First-principles data

At the PBE level, Te2MoO9 (P-3m1, no. 164) (at 5 GPa) shows a volumetric strain of -2.526 %.

At the GLLB-SC level, ordered Mg0.5Cd0.5Se (R3m, no. 160) (at 4.5 GPa) shows a directionally averaged hole effective mass (harmonic mean) of 0.415 m0.

At the LDA level, YSc2AlN4 (P4/mmm, no. 123) shows an enthalpy of formation of -1.93 eV atom⁻¹.

At the PBE level, Y3Pd4FeSn5 (C2/m) shows a net magnetic moment μ of 0.17 μ_B/atom.

At the LDA level, SrMgCuBi2 (P3m1, no. 156) shows a calculated VBM–CBM gap of 0.00 eV.

According to PBE, Sr2TiZrO6 (P4/mmm, no. 123) has an enthalpy of formation of -3.20 eV atom⁻¹.

At the PBEsol level, SnBi2Se4 (Fmmm, no. 69) shows an electronic density of states near the Fermi level (within about 0.4 eV) of 0.291 states/eV per atom and a total-energy difference E − E(ordered I-4m2) of 32.59 meV per atom.

According to MACE-MPA-0 (machine-learned potential), MnPt3O8 (C2/m, no. 12) (remark: without LO-TO splitting) has an ω_max(Γ) of 611 1/cm.

At the PBEsol level, wurtzite GaP (P63mc) (+3% biaxial strain in the (11-20) plane) shows a cell length a of 3.904 Å, a cell length c of 6.505 Å, a density ρ of 3.983 g cm⁻³, a mean nearest-neighbor separation of 2.372 Å, a distance from gallium to the closest atom in its first coordination shell of 2.372 Å and a longest Ga–neighbour distance in the first coordination sphere of 2.418 Å. When GaP (P63mc) is measured, a = 3.842, c = 6.335 Å (nanostructure, synchrotron X-ray diffraction). When unstrained GaP (cubic, F-43m) is measured, the density is 4.138 g/cm³ (300 K).

At the r2SCAN level, 2H-Si0.5Ge0.5 shows a calculated VBM–CBM gap of 0.66 eV. As measured, Si0.5Ge0.5 (alloy, amorphous) has an optical gap of 1.45 eV (film, hydrogenated a-Si,Ge:H, about 50 at.% Ge, glow discharge, Tauc plot).

At the PBE level, B2 AlCo (remark: doubtful) shows an electronic density of states near the Fermi level (within about 0.2 eV) of 0.447 states/eV per atom.

At the SevenNet-0 (machine-learned potential) level, Ge3Sc2Se3Te3 (C2/m, no. 12) (remark: without LO-TO splitting) shows an ω_max(Γ) of 191 1/cm.

At the r2SCAN level, CdZn5STe5 (P3m1) shows a C13 of 29.10 GPa, a C33 of 102.7 GPa, a C44 of 18.31 GPa, a Poisson's ratio (Hill) of 0.309, a longitudinal acoustic velocity (polycrystalline average) of 3.798 km/s and a transverse sound velocity v_t of the polycrystalline aggregate of 1.997 km/s.

At the MACE-MPA-0 (machine-learned potential) level, ordered CdS0.5Se0.5 (P3m1, no. 156) (+3% biaxial strain in the (11-20) plane, other dimensions held) shows a strain energy of 14.95 meV per atom and a mean in-plane stress σ_∥ (positive = tensile) of 2.659 GPa.

According to GFN1-xTB (tight binding), ordered Sn0.5Ge0.5 (F-43m, no. 216) (-1.5% biaxial strain in the (110) plane, other dimensions held) has a strain energy of 5.795 meV per atom and a mean in-plane stress σ_∥ (positive = tensile) of -2.307 GPa.

At the MACE-MPA-0+D3(BJ) (machine-learned potential) level, CsSnI2Br (P4/mmm) (+2.4% biaxial strain in the (001) plane) shows a strain energy of 6.872 meV per atom and a mean in-plane stress σ_∥ (positive = tensile) of 0.981 GPa.

At the PBEsol level, B2 CsBr (-1.2% biaxial strain in the (110) plane) shows a lowest zone-center optical phonon frequency (negative if imaginary) of 67.89 1/cm and a relative permittivity ε_r (electronic contribution, averaged over directions) of 3.217. In experiments on unstrained CsBr (Pm-3m), the electronic permittivity is 2.78 (square of refractive index).

At the MACE-MPA-0 (machine-learned potential) level, Co3NiCu3Zn (P-6m2, no. 187) shows a mean atomic volume of 11.6 Å³/atom.

According to WC, ZnAl (R-3m) (+3% biaxial strain in the (0001) plane, other dimensions held) has an electronic density of states near the Fermi level (within about 0.2 eV) of 0.335 states/eV per atom and a ⟨v_F⟩ of 13.96 10⁵ m/s.

At the LDA level, SrCaTi2O6 (P4/mmm, no. 123) shows a calculated VBM–CBM gap of 1.87 eV.

According to PBEsol, TaNb2N3 (Immm, no. 71) has an electronic density of states near the Fermi level (within about 0.2 eV) of 0.441 states/eV per atom.

According to r2SCAN, Ti5C2N3 (C2/m, no. 12) has an electronic density of states near the Fermi level (within about 0.2 eV) of 0.334 states/eV per atom.

According to PBE+D3, ordered In0.5Ga0.5P (Cm, no. 8) (at 2 GPa) has an average electron effective mass of 0.09 m0. As measured, In0.5Ga0.5P (alloy, F-43m) has an electron mass of 0.092 m_e (film, optically detected cyclotron resonance).

According to PBEsol, Pb2TiSnO6 (I4mm, no. 107) (+2% uniaxial strain along [100]) has a strain energy of 3.097 meV per atom and an applied uniaxial stress (σ > 0 for tension) of 4.048 GPa.

According to PBEsol, ZrSiC2 (P6_3mc, no. 186) has a directionally averaged hole effective mass (harmonic mean) of 0.203 m0, a Voigt–Reuss–Hill shear modulus of 42.47 GPa, a Young's modulus (Voigt–Reuss–Hill average) of 117.4 GPa, a C11 of 273.1 GPa and a C12 of 97.74 GPa.

At the r2SCAN level, HfTiW2Mo2 (Imm2, no. 44) shows a mean atomic volume of 17.6 Å³/atom.

According to PBE, FeCoNi (I4mm, no. 107) has a net magnetic moment μ of 1.60 μ_B/atom. Experiment gives Fe0.3333Co0.3333Ni0.3333 (alloy, Fm-3m) a saturation moment per atom of 1.7 μB (5 K, SQUID magnetometry).

According to optB88-vdW, ordered Co2Si0.25Ge0.75 (P-6m2, no. 187) has a maximum spin magnetic moment on a single atom of 0.012 μ_B.

According to PBE+D3(BJ), CuSnO2 (P4mm, no. 99) has a mean atomic volume of 15.3 Å³/atom.

At the r2SCAN+rVV10 level, IrTe2 (Pa-3, no. 205) shows an electronic density of states near the Fermi level (within about 0.4 eV) of 0.637 states/eV per atom.

At the mBJ level, Sn4S2TeSe (Pm, no. 6) (+2.4% biaxial strain in the (001) plane) shows a directionally averaged hole effective mass (harmonic mean) of 0.612 m0.

At the rev-vdW-DF2 level, ordered Sn1.5Si1.5N4 (R3, no. 146) shows an average electron effective mass of 0.24 m0.